ordered In2.5Al0.5As2N (Pmm2, No. 25) by r2SCAN → cell volume per atom 22.3 Å^3/atom
FeB-type TiSi (Pnma) by PET-MAD-S 1.6 (machine-learned potential) → cell volume per atom 14.8 Å^3/atom
CsAgF3 (I4/mcm), -1.2% biaxial strain in the (100) plane by r2SCAN → cell volume per atom 17.3 Å^3/atom [measured: unstrained CsAgF3 (I4/mcm): volume = 17.94 Å³/atom (diffraction)]
ordered RuGe0.5Si0.5 (Fm-3m, No. 225) by r2SCAN → cell volume per atom 13.1 Å^3/atom
V4InC3 (P6_3/mmc, No. 194) by PBE → cell volume per atom 11.2 Å^3/atom
InAlO3 (P6_3/mmc, No. 194) by SevenNet-0 (machine-learned potential) → cell volume per atom 11.3 Å^3/atom
SnSi5C6 (Cm), -1.2% biaxial strain in the (001) plane by PET-OMAD-S (machine-learned potential) → cell volume per atom 11.0 Å^3/atom
Sc2Si2O7 (P21/m) by PBEsol → cell volume per atom 11.1 Å^3/atom [measured: Sc2Si2O7 (C2/m): volume = 11.47 Å³/atom (diffraction)]
PdNiSi2 (Pmm2), -1.5% uniaxial strain along [001] by PET-OMat-S (machine-learned potential) (remark: doubtful) → cell volume per atom 13.0 Å^3/atom
MgLu2S4 (I-42d, No. 122) by PBEsol → cell volume per atom 18.5 Å^3/atom [measured: MgLu2S4 (Fd-3m): volume = 23.44 Å³/atom (diffraction)]
hexagonal La2O2S by MACE-MPA-0 (machine-learned potential) → cell volume per atom 19.9 Å^3/atom [measured: volume = 19.70 Å³/atom (diffraction)]
PrBi2O4I (P4/mmm, No. 123), under uniaxial strain of -1% in the [100] direction by SevenNet-l3i5 (machine-learned potential) → cell volume per atom 19.8 Å^3/atom [measured: unstrained PrBi2O4I (P4/mmm): volume = 18.94 Å³/atom (diffraction)]